r2SCAN+rVV10 predicts that MnC18N5H16O4 in P-1 (+4.5% uniaxial strain along [001], other dimensions held) has a mean distance to the nearest neighbour of 1.176 Å, a shortest distance from O to its first shell of neighbours of 1.310 Å and a longest distance from O to its first shell of neighbours of 1.462 Å.

HSE06 predicts that monoclinic La5Sn2O12 in #12 has an energy of formation of -2.83 eV/atom.

r2SCAN predicts that orthorhombic MoCu in #51 (in the MoIr lattice) has a density of states within about 0.2 eV of the Fermi level of 0.711 states/eV per atom and a mean Fermi velocity of 3.971 10⁵ m/s.

HSE06 predicts that orthorhombic In2Al3As3Sb2 in #44 (+1% (001) biaxial strain) has a lattice constant a of 4.303 Å, a lattice constant b of 4.305 Å, a lattice constant c of 29.90 Å, a density of 4.670 g/cm³, a mean distance to the nearest neighbour of 2.584 Å and a shortest distance from In to its first shell of neighbours of 2.650 Å.

PET-OMAD-S (machine-learned potential) predicts that BaPt3Cu2 in P6/mmm (+2.4% uniaxial strain along [0001]) has a volume of 17.8 Å³/atom.

PBEsol+DMFT gives triclinic CrV2S4 in #2 a largest lasting moment of a d shell in the paramagnet of 2.768 μB and a largest instantaneous moment of a d shell of 3.091 μB.

GFN1-xTB (tight binding) predicts that trigonal ZrW4Se10 in #164 has a density of states within about 0.4 eV of the Fermi level of 0.516 states/eV per atom.

HSE06 predicts that rhombohedral LaLuCu2O6 in #155 (remark: doubtful: it includes the strain energy of another functional's geometry) has an energy of formation of -1.87 eV/atom.

HSE06 gives monoclinic Ba2Au2Zn in #12 (+0.8% (001) biaxial strain) a calculated band gap of 0.00 eV.

rVV10 gives tetragonal CdCoSe2 in #115 (remark: not the ground state) a density of 5.636 g/cm³, a mean distance to the nearest neighbour of 2.639 Å, a lattice constant a of 4.332 Å, a lattice constant c of 5.170 Å and a mean distance from the Cd site to its 8 nearest neighbours of 2.851 Å.

r2SCAN predicts that Cr3Si-type V3Ni has a volume of 12.5 Å³/atom.

r2SCAN predicts that BaSrSb2O6 in Cm has a mean electron mass of 0.31 m_e.

PET-OMat-S (machine-learned potential) gives tetragonal Nb8Re in #139 an energy of formation of -0.08 eV/atom.

HSE06 gives Mg7Cd in P-6m2 a calculated band gap of 0.00 eV.

HSE06 predicts that R-diniobium pentoxide has a calculated band gap of 3.80 eV. In experiments on Nb2O5 (phase not stated), the band gap is 3.48 eV.

r2SCAN predicts that orthorhombic Cu2CoS3 in #59 (-0.5% axial strain in the [001] direction) has a calculated band gap of 0.00 eV.

PBEsol gives tetragonal ZrTiFe2Ir2Si2 in #115 a density of states within about 0.2 eV of the Fermi level of 0.464 states/eV per atom.

AM05 gives monoclinic ScAu6Zn in #8 (remark: doubtful: it includes the strain energy of another functional's geometry) an energy relative to the P4/mmm order of 0.303 meV/atom.

SCAN predicts that trigonal Ta2TiGe3C6 in #156 (remark: doubtful: it includes the strain energy of another functional's geometry) has an energy of formation of 0.22 eV/atom.

PBEsol predicts that tetragonal CoPd4Zn in #123 has an energy of formation of -0.19 eV/atom.

GAM gives orthorhombic TiMo5 in #65 a density of states within about 0.2 eV of the Fermi level of 0.474 states/eV per atom.

r2SCAN+SOC gives niobium gallium carbide MAX phase (-0.5% axial strain in the [0001] direction) a volume of 14.4 Å³/atom.

r2SCAN0 predicts that rhombohedral Na3LaCl6 in #146 has a calculated smallest direct gap of 7.923 eV.

BEEF-vdW predicts that rhombohedral Hf3S2SeTe3 in #146 has a reflectance at 589 nm of 28.39 %, a refractive index at 589 nm of 2.052, an extinction coefficient at 589 nm of 1.465, a refractive index at 193 nm of 1.863 and an extinction coefficient at 193 nm of 1.647.

PBEsol gives Ca4SnTe5 in I4/mmm (remark: without LO-TO splitting) a top optical phonon of 185 cm-1.

SevenNet-l3i5 (machine-learned potential) gives tetragonal CaPdBN in #129 (+2% (110) biaxial strain) an energy relative to the unstrained cell of 7.143 meV/atom and a mean in-plane stress, positive in tension of 4.007 GPa.

MACE-MPA-0 (machine-learned potential) predicts that La2Cu2AlInGa4 in Pmm2 (+0.75% biaxial strain in the (100) plane) has an energy relative to the unstrained cell of 0.955 meV/atom and a mean in-plane stress, positive in tension of 0.988 GPa.

PET-OMat-S+D3(BJ) (machine-learned potential) gives monoclinic C5FeO5 in #15 (0.5 GPa) a volume of 14.9 Å³/atom. In experiments on C5FeO5 (C2/c) at ambient pressure, the volume is 16.01 Å³/atom (diffraction).

PET-OMAD-S (machine-learned potential) predicts that PbZnSSe in P2/m has an energy of formation of -0.32 eV/atom.

PBEsol gives orthorhombic Ag2CrSe2F in #59 (ferromagnetic configuration) an energy of formation of -0.49 eV/atom.

PBEsol gives rhombohedral Rb2SnSe2O8 in #166 (remark: without LO-TO splitting) a top optical phonon of 888 cm-1.

RPA@r2SCAN gives trigonal Re2SSe3 in #156 an energy of formation of -0.19 eV/atom.